DFT results

| Crystal | Space group | Case | Theory | Remark | Result | measured |
|---|---|---|---|---|---|---|
| Ag2Ba2S2Se | C2/m | biaxially strained by +1.5% in the (001) plane | DSH | - | theoretical band gap 2.54 eV | - |
| Zr6NiGa2 | P-62m | at 4 GPa | r²SCAN | - | density of states within about 0.2 eV of the Fermi level 1.053 states/eV per atom | - |
| inverse Heusler Mn2RuSn | F-43m | biaxially strained by -0.5% in the (111) plane | HISS | - | volume 15.9 Å³/atom | - |
| La2ZnPtO6 | R-3 | - | evGW@r2SCAN | - | theoretical smallest direct gap 4.185 eV | - |
| pyrite-type O2Pb | Pa-3 | - | HISS | - | theoretical smallest direct gap 0.849 eV | - |
| AsIn5PSb3 | R3m | - | r²SCAN | without LO-TO splitting | highest zone-center phonon 300 cm-1 | - |
| Cu2SnTe3 | Imm2 | biaxially strained by +3% in the (010) plane | HSE | - | energy relative to the unstrained cell 14.78 meV/atom; mean in-plane stress, positive in tension 2.612 GPa | - |
| BeHgS2 | I-42d | - | HISS+SOC | - | theoretical smallest direct gap 2.943 eV | - |
| wurtzite TeZn | - | biaxially strained by -0.75% in the (10-10) plane | GGA-PBEsol | - | lowest optical phonon at the zone centre (negative if imaginary) 38.22 cm⁻¹; mean lattice thermal conductivity at 300 K 17.34 W/(m K); lattice thermal conductivity across the c axis at 300 K 17.12 W/(m K); lattice thermal conductivity along the c axis at 300 K 17.79 W/(m K); mean lattice thermal conductivity at 300 K with a single isotope of each element 18.01 W/(m K) | unstrained TeZn (F-43m): thermal conductivity 18 W/(m K) (300 K); unstrained TeZn (cubic, F-43m): thermal conductivity 0.18 W/(cm K) (300 K) |
| AlInP2 | P3m1 | - | r²SCAN | - | volume 23.0 Å³/atom | - |
| Ru3Ta2Y | P4/mmm | - | HISS | - | theoretical band gap 0.00 eV | - |
| Mg2O3SZn2 | Cm | - | HSE | doubtful: it includes the strain energy of another functional's geometry | energy of mixing from MgZnS2 and MgZnO2 in the Cm structure 51.66 meV/atom | - |
| Cu3Au-type Pt3Sn | - | - | WC | - | density of states within about 0.2 eV of the Fermi level 0.310 states/eV per atom; mean Fermi velocity 3.021 10⁵ m/s | - |
| NiV2 | Fmmm | biaxially strained by +1% in the (010) plane | r2SCAN-L | - | density of states within about 0.2 eV of the Fermi level 1.051 states/eV per atom; mean Fermi velocity 3.194 10⁵ m/s; energy relative to the unstrained cell 2.026 meV/atom; mean in-plane stress, positive in tension 2.543 GPa | - |
| Cl4K2Ni | P4/mmm | - | PET-OMAD-S (machine-learned potential) | - | bulk modulus 14 GPa | - |
| CsKPb2O3 | C2 | - | r²SCAN | without LO-TO splitting | highest zone-center phonon 588 cm-1 | - |